Simulation summary

According to PET-OMAD-S (machine-learned potential), TaNb<sub>2</sub>N<sub>3</sub> [Amm2] has a volume per atom of 10.7 A^3/atom.

At the PBEsol level, Ti<sub>2</sub>NbAl<sub>3</sub> [Cmmm] shows a volume per atom of 15.9 A^3/atom.

At the PBEsol level, K<sub>2</sub>NaLiTeSe [I2<sub>1</sub>2<sub>1</sub>2<sub>1</sub>] shows a volume per atom of 29.1 A^3/atom.

According to LDA, MgZnSSe [R3m] (-1.6% equibiaxial strain in (10-10)) has a volume per atom of 22.0 A^3/atom.

According to LDA+SOC, Sr2PtH4 [I4/mmm] (+1% biaxial strain in the (001) plane) has a volume per atom of 13.7 A^3/atom.

According to HSE12, Lu2Se3 [P21/m] has a volume per atom of 25.1 A^3/atom.

At the BEEF-vdW level, gamma-indium monoselenide shows a volume per atom of 33.1 A^3/atom.

At the r2SCAN level, Ba<sub>2</sub>ZnCd<sub>3</sub>O<sub>6</sub> [C2] shows a volume per atom of 15.4 A^3/atom.

At the PBEsol level, manganese tetraboride [Pnnm] shows a volume per atom of 7.1 A^3/atom. As measured, MnB4 (C2/m) has a volume of 7.33 Å³/atom (diffraction).

At the PBEsol level, CdSn<sub>3</sub> [I4/mmm] shows a volume per atom of 25.5 A^3/atom.

According to PET-MAD-S 1.6 (machine-learned potential), Sr4S2BrCl3 [Cm] has a volume per atom of 31.1 A^3/atom.

According to PBEsol, RbLaS2 [R-3m] has a volume per atom of 29.8 A^3/atom. In experiments on it, the volume is 30.54 Å³/atom (293 K, diffraction).